Compound & Space group & System & Functional & Remark & Result & measured \\
\hline
Ti3C2S & P6_3/mmc, #194 & spin-orbit: if heavy & phonons alone in r2SCAN, at 300 K & - & resistivity due to phonon scattering at 300 K, calculated with the r2SCAN functional and any correction for spin-orbit interaction 21.17 μΩ cm; electron MFP at 300 K (r²SCAN, incl. SOC correction if any) 16.1 nm & - \\
TiNb2Sb & P42/mmc & - & r2SCAN+rVV10 & - & bulk modulus B0 165 GPa & - \\
BiTe2 & C2/m, #12 & - & HSE06 & - & calculated direct band gap 0.72 eV & - \\
Bi2SnTe4 & R-3m, #166 & - & HSE06+D3 & - & atomic volume 32 Å³ per atom & - \\
ScAu4 & I4/m, #87 & - & r2SCAN & - & atomic volume 18 Å³ per atom & - \\
cubic BaZrO3 & - & - & r2SCAN+rVV10 & - & total magnetic moment per atom 0.0 μB/atom & - \\
ThMo2O8 & P-3m1, #164 & - & DD-r2SCANH with spin-orbit coupling & - & DD-r²SCANH direct–fundamental gap difference Eg,dir − Eg 0.13 eV & - \\
BaTiO(TeO3)2 & Ama2, #40 & - & HSE06 & - & calculated direct band gap 3.29 eV & - \\
Ni3CdGaGe & P-6m2, #187 & - & r2SCAN & - & atomic volume 15 Å³ per atom & - \\
Mg2Pt3O8 & P63mc & - & r2SCAN & - & high-frequency dielectric constant ε∞ (r2SCAN) 5.73 & - \\
SnAs2 & Pnma, #62 & temperature: 300 & Boltzmann equation in the hybrid HSE06 & - & mean relative phonon linewidth at 300 K (BTE, HSE06) 0.50 %; coherence fraction κC/κL at 300 K (HSE06, BTE) 0.82 % & - \\
YRu3B2 & P6/mmm, #191 & (21-30) surface plane & r2SCAN+rVV10 & - & electron work function 3.7 eV & - \\
Al7O3(PO4)5 & C2, #5 & - & r2SCAN & - & calculated band-gap energy 5.9 eV & - \\
Sr7Sn2Bi2 & R-3m, #166 & temperature: 900, bands: hse06, carriers: holes, doping: 19 & r2SCAN's bands fitted to HSE06's (with spin-orbit coupling) & - & HSE06+SOC band gap of the bands used 1.04 eV & - \\
GaAl2Sb3 & I-4m2, #119 & temperature: 300 & r2SCAN+rVV10 & - & LTC in the direction of easiest heat flow at 300 K from the phonon Boltzmann equation at the r2SCAN level 41.13 W/m·K; κL (avg., isotopically pure, 300 K, r2SCAN-BTE) 38.69 W/m·K; τ_4ph⁻¹/τ_tot⁻¹ for heat-carrying modes (r2SCAN-BTE, T = 300 K) 17.4 %; phonon MFP at 50% of cumulative κL at 300 K from the Boltzmann transport equation with r2SCAN 909.2 nm; a-axis lattice thermal conductivity at 300 K (r2SCAN, phonon BTE) 41.13 W/m·K; b-axis lattice thermal conductivity at 300 K from the Boltzmann transport equation with r2SCAN 41.13 W/m·K & - \\
Cu2VTe2 & R-3m, #166 & (10-11) surface plane & r2SCAN+rVV10 & - & E_surf 0.7 J m⁻² & - \\
AlTiTaO6 & Pc, #7 & - & BEEF-vdW & - & formation energy from the elements -2.9 eV atom⁻¹ & - \\
Cu3TiTa3O11 & Cc, #9 & temperature: 300 & r2SCAN & - & LTC in the direction of easiest heat flow at 300 K from the phonon Boltzmann equation at the r2SCAN level 2.19 W/m·K; κL (avg., isotopically pure, 300 K, r2SCAN-BTE) 1.61 W/m·K; τ_4ph⁻¹/τ_tot⁻¹ for heat-carrying modes (r2SCAN-BTE, T = 300 K) 19.6 %; phonon MFP at 50% of cumulative κL at 300 K from the Boltzmann transport equation with r2SCAN 3.1 nm; a-axis lattice thermal conductivity at 300 K (r2SCAN, phonon BTE) 1.29 W/m·K; b-axis lattice thermal conductivity at 300 K from the Boltzmann transport equation with r2SCAN 1.35 W/m·K & - \\
Y2Se3 & R-3c & - & r2SCAN+rVV10 & - & volumetric mass density 4.83 g/cm³; formation energy ΔEcp relative to the most competing phases 29 meV per atom; crystal binding energy relative to isolated atoms 5.52 eV atom⁻¹ & Y2Se3 (Fddd): density = 5.13 g/cm³ \\
Cu2Se & Pca2_1, #29 & (102) surface plane & r2SCAN+rVV10 & - & E_surf 0.7 J m⁻² & - \\
LiGaO2 & R-3m, #166 & temperature: 300 & Boltzmann equation in PET-MAD, on a structure that the potential relaxed and DFT didn't & - & relative coherence contribution to the lattice thermal conductivity at 300 K (BTE, machine-learned potential) 4.00 %; fractional four-phonon scattering rate Γ4/Γ_tot of heat-carrying phonons at 300 K from the Boltzmann transport equation (BTE) using an ML interatomic potential 10.0 %; thermal-conductivity-weighted median phonon mean free path at 300 K from the BTE with a machine-learning interatomic potential 15.3 nm; κ_lat (a axis, 300 K, MLIP-BTE) 11.97 W/m·K; BTE-calculated LTC along the b axis at 300 K using a machine-learning force field (MLFF) 11.97 W/m·K; lattice thermal conductivity along the c axis at 300 K (BTE, MLIP) 5.68 W/m·K & LiGaO2 (Pna21): thermal conductivity = 17 W/(m K) (single crystal, 295 K, 3-omega) \\
Mg7Si2Bi2 & R-3m, #166 & - & r2SCAN & - & total magnetic moment per atom 0.0 μB/atom & - \\
RbMnN2 & Cmce, #64 & - & r2SCAN & - & formation energy from the elements -0.4 eV atom⁻¹ & - \\
Li3TaO4 & C2/m & - & PBEsol & - & calculated band-gap energy 4.4 eV & Li3TaO4 (alloy, Fm-3m): band gap = 4.65 eV \\
HgZn3 & Pnma, #62 & - & r2SCAN & - & atomic volume 17 Å³ per atom & - \\
SiNOF5 & P1 & (101) surface & r2SCAN+rVV10 & - & E_surf 0.2 J m⁻² & - \\
RuPo2 & Pa-3, #205 & temperature: 600, bands: hse06, doping: 21 & Boltzmann transport at a constant relaxation time (r2SCAN's bands fitted to HSE06's, with spin-orbit coupling) & - & n-type PF_max (600 K, τ = 10 fs) 5.6 μW/(cm K²); (S²σ)_max for electron doping along the highest-PF axis (CRTA, τ = 10 fs, T = 600 K) 5.6 μW/(cm K²); peak σS² along the most favorable axis relative to σS² along the least favorable axis at equal n-type doping (600 K) 1.0; thermopower at 600 K for hole doping of 10²¹ cm⁻³ within the constant scattering time approximation 148 μV K⁻¹; hole transport effective mass at 600 K and a carrier density of 10²¹ cm⁻³ 1.24 m₀; p-type Fermi surface complexity factor Nv*K* (10²¹ cm⁻³, 600 K) 3.7 & - \\
HfTeS & P-3m1, #164 & - & isotropic Eliashberg theory in PBEsol & relaxed again to a volume 9% smaller than its try's & Tc (isotropic Migdal–Eliashberg) 0.0 K & - \\
TeSe2 & P-3, #147 & - & r2SCAN+rVV10 & - & volumetric mass density 5.70 g/cm³; formation energy ΔEcp relative to the most competing phases 10 meV per atom; crystal binding energy relative to isolated atoms 2.64 eV atom⁻¹ & - \\
ZnSnAsP & I212121 & - & r2SCAN's bands fitted to HSE06's (with spin-orbit coupling) & - & HSE06+SOC band gap of the bands used 1.13 eV & - \\
ZnGeN2 & I-42d & temperature: 300 & Boltzmann equation in PET-MAD, on a structure that the potential relaxed and DFT didn't & - & Tr(κL)/3 at 300 K (BTE, ML interatomic potential) 64.10 W/m·K; κL along the highest-κL direction (BTE, MLIP, 300 K) 67.41 W/m·K; Boltzmann-transport lattice thermal conductivity κl along the poorest-conducting direction at 300 K from a machine-learned force field 62.44 W/m·K; max/min LTC anisotropy at 300 K (MLIP-BTE) 1.08; directionally averaged lattice thermal conductivity κL of the isotopically pure crystal at 300 K from the phonon BTE with an ML potential 70.67 W/m·K; average phonon linewidth as a percentage of frequency at 300 K from a BTE calculation with a machine learning potential (MLP) 0.62 % & - \\
spinel MgCo2O4 & - & temperature: 300, mass of: Co, mass: 27.0 & Boltzmann equation in r2SCAN, with Co's mass set to 27 & - & r2SCAN Boltzmann-transport lattice thermal conductivity κ_lat at 300 K, averaged over x, y and z, with the mass of one element artificially changed 60.72 W/m·K; largest eigenvalue of κ_lat (r2SCAN, phonon BTE, T = 300 K, one element's mass altered) 60.72 W/m·K; smallest principal component of the lattice thermal conductivity tensor at 300 K from the Boltzmann transport equation with r²SCAN and a modified mass for one element 60.72 W/m·K; lattice thermal conductivity anisotropy κ_max/κ_min at 300 K with one element's mass changed (BTE, r2SCAN) 1.00; orientationally averaged lattice thermal conductivity κl at 300 K with monoisotopic elements and mass substitution on one species (Peierls–Boltzmann equation, r2SCAN) 61.85 W/m·K; mean relative phonon linewidth at 300 K (BTE, r2SCAN, one element's mass changed) 0.40 % & - \\